Simulation summary

Within DFT (r2SCAN), RuZrN₂ in R3̄m (uniaxially strained by +3% along [112̄0]) is found to have a calculated band gap of 0.68 eV.

Within DFT-PBE, Cu₂NiPt in R3̄m is found to have a mean Fermi velocity of 4.239 10⁵ m/s.

InScSiGeO₇ in P1 was studied in PBE0, where its calculated band gap equals 5.89 eV.

NbNaSe₂ in P6₃/mmc (biaxial ε∥ = -2.4%, (0001) plane) was studied in MACE-MPA-0 (machine-learned potential), where its volume equals 20.1 Å³ per atom. Measurements on unstrained NbNaSe2 (P63/mmc) find a volume of 20.10 Å³/atom (diffraction).

Within DFT-PBE, Cr₃Mo₃Si₂ in R32 (uniaxially strained by +3% along [0001]) is found to have a volume of 13.4 Å³ per atom.

CaCNSb in R3m (under 1.5 GPa pressure) was studied in DFT-PBEsol, where its volume equals 21.5 Å³ per atom.

Within DFT-PBE, B2 WMo in Pm-3m is found to have an elastic constant C44 of 124.2 GPa, a Poisson's ratio (Hill average) of 0.292, a longitudinal speed of sound in a polycrystal of 5.643 km/s, a transverse speed of sound in a polycrystal of 3.060 km/s and an elastic Debye temperature of 404.1 K.

Within WC, GaInPSb in Pmm2 is found to have a volume of 27.4 Å³ per atom.

MnP-type nickel monosilicide was studied in DFT-PBEsol, where its longest distance from Si to its first shell of neighbours equals 2.658 Å.

ordered Hf₀.₇₅Zr₀.₂₅O₂ in P4̄2m was studied in DFT (r2SCAN), where its volume equals 11.1 Å³ per atom.

Within MACE-MPA-0 (machine-learned potential), Ni₃PtCo₃Fe in Pmm2 is found to have a volume of 11.8 Å³ per atom.

Within revTPSS, In₂HgTe₄ in Fmm2 (remark: doubtful: it includes the strain energy of another functional's geometry) is found to have an energy relative to the I-4 order of 0.932 meV/atom.